First-principles data

CsSbS2 [P21/c] by r²SCAN+D3 → lattice parameter along the a axis 7.608 Å, b-axis length 9.809 Å, cell parameter along the c axis 7.108 Å, lattice angle β 102.04 ° [measured: a = 7.715, c = 7.059 Å (structure determination, on the paper's own axes)]
YGa [Cmcm] by r2SCAN → lattice parameter along the a axis 4.322 Å, b-axis length 10.867 Å, cell parameter along the c axis 4.069 Å [measured: a = 4.302, b = 10.86, c = 4.073 Å (diffraction, on the paper's own axes)]
tungsten tetraboride [#194] by PBE → lattice parameter along the a axis 2.956 Å, cell parameter along the c axis 11.000 Å
KInS2 [#15] by r2SCAN → lattice parameter along the a axis 11.089 Å, b-axis length 11.087 Å, cell parameter along the c axis 15.086 Å, lattice angle β 100.65 °
C15 YRh2 by rev-vdW-DF2 → lattice parameter along the a axis 7.496 Å [measured: a = 7.459 Å (C15 Cu2Mg type)]
RbPb2Br5 [#140] by PBE → lattice parameter along the a axis 8.566 Å, cell parameter along the c axis 15.354 Å [measured: a = 8.445, c = 14.593 Å (tetragonal (NH4)Pb2Br5 type, 300 K, synchrotron X-ray powder diffraction)]
cupric sulfate [#62] by rev-vdW-DF2 → lattice parameter along the a axis 8.439 Å, b-axis length 6.678 Å, cell parameter along the c axis 4.903 Å [measured: a = 8.39, b = 6.69, c = 4.83 Å (diffraction, on the paper's own axes)]
Nb5Ga3 [#140] by OFR2 → lattice parameter along the a axis 10.264 Å, cell parameter along the c axis 5.042 Å [measured: a = 10.301, c = 5.06 Å (diffraction)]
LuCo3B2 [P6/mmm] by rev-vdW-DF2 → lattice parameter along the a axis 4.913 Å, cell parameter along the c axis 3.011 Å [measured: a = 4.959, c = 3.035 Å (diffraction)]
chalcopyrite silver gallium disulfide [#122] by PBE → lattice parameter along the a axis 5.774 Å, cell parameter along the c axis 10.621 Å [measured: a = 5.755 Å]
trinickel boride [#62] by HSE06+D3 → lattice parameter along the a axis 5.012 Å, b-axis length 6.518 Å, cell parameter along the c axis 4.304 Å [measured: a = 5.222, b = 6.617, c = 4.392 Å (293 K, diffraction, on the paper's own axes)]
D03 Fe3Ga by r2SCAN → lattice parameter along the a axis 5.794 Å [measured: a = 5.812 Å]
rock-salt yttrium monosulphide [#225] by rev-vdW-DF2 → lattice parameter along the a axis 5.501 Å [measured: a = 5.493 Å (NaCl type, 298 K)]
pseudobrookite magnesium dititanate by optB88-vdW → lattice parameter along the a axis 3.742 Å, b-axis length 9.772 Å, cell parameter along the c axis 10.071 Å [measured: a = 3.739, b = 9.719, c = 10.016 Å (powder XRD, on the paper's own axes)]
cotunnite-type calcium dihydride by B3LYP → lattice parameter along the a axis 5.950 Å, b-axis length 3.577 Å, cell parameter along the c axis 6.802 Å [measured: a = 5.97, b = 3.602, c = 6.834 Å (150 K, diffraction, on the paper's own axes)]
mercury indium selenide [#82] by vdW-DF-cx → lattice parameter along the a axis 5.852 Å, cell parameter along the c axis 11.565 Å [measured: a = 5.764, c = 11.8 Å (defect chalcopyrite, 298 K)]